DFT results

## Sc6Ir3RhCu2 in No. 8
LDA results
remark: doubtful: it includes the strain energy of another functional's geometry
mixing energy relative to Sc3Ir2Cu and Sc3Rh2Cu in the Cmmm structure: -2.845 meV/atom

## BaCuAlSi2 in No. 119
optB88-vdW results
electronic DOS in a window of about ±0.4 eV centered on the Fermi energy: 0.249 states/eV per atom

## VMo2NbSe8 in P-6m2, Cl substituting for Se (site 4 of 4), 1 in 24
r2SCAN+D3(BJ) results
remark: doubtful
ΔE_sub: -1.12 eV

## rutile-type SiO2, Pb substitutional on Si, 1 of 16 replaced
r2SCAN+SOC results
theoretical largest energy gap near the Fermi level: 4.133 eV
theoretical ε(lowest unoccupied) − ε(highest occupied): 4.133 eV
experiment: undoped SiO2 (P42/mnm): optical gap 8.75 eV (single crystal, 290 K, optical absorption threshold)

## Ca3In3Sn2 in No. 63
HSE06 results
remark: doubtful: it includes the strain energy of another functional's geometry
ΔHf: -0.47 eV/atom

## BeZn4Te5 in No. 82
LDA results
remark: doubtful: it includes the strain energy of another functional's geometry
ΔHf: -0.37 eV/atom

## Nb2Co12P7 in P-6
r2SCAN results
electronic DOS in a window of about ±0.4 eV centered on the Fermi energy: 0.478 states/eV per atom
spin polarization near EF: -3.50 %
largest single-site spin moment (m_max): 1.203 μB

## Nb2V3Al in No. 166
HSE06 results
electronic DOS in a window of about ±0.4 eV centered on the Fermi energy: 0.822 states/eV per atom

## BaRhPtIn2 in No. 129, (100)-oriented surface, 7.0 Å thin film
HSE06 results
remark: doubtful: it includes the strain energy of another functional's geometry
surface energy per unit area: 0.86 J/m²

## ordered Cs0.25Rb0.75BrF in No. 38
PBEsol results
transverse sound velocity vt of the polycrystalline aggregate: 1.422 km s⁻¹
ΘD (elastic): 157.7 K

## V7Ni in No. 229, Co substitutional on Ni, 1 of 4 replaced
r2SCAN results
ΔE_sub: -0.09 eV

## NiCu3 in No. 123, (110)-oriented surface, 5.3 Å thin film
PBEsol results
work function Φ: 4.90 eV

## Y5PtAu4 in No. 123, (101)-oriented surface, 10.4 Å thin film
LDA results
remark: doubtful: it includes the strain energy of another functional's geometry
surface energy per unit area: 1.72 J/m²

## ordered ZnSiP0.5As1.5 in No. 5
r2SCAN results
cell length a: 12.11 Å
cell length b: 5.557 Å
c-axis lattice parameter: 5.537 Å

## La4Zn3Si5 in No. 187, Hg substitutional on Zn (site 2 of 2), 1 of 9 replaced
HSE06 results
electronic DOS in a window of about ±0.4 eV centered on the Fermi energy: 0.374 states/eV per atom

## CoSnF6 in R-3
MACE-MPA-0 (machine-learned potential) results
V/N: 14.9 Å³/atom
experiment: volume 13.65 Å³/atom (diffraction)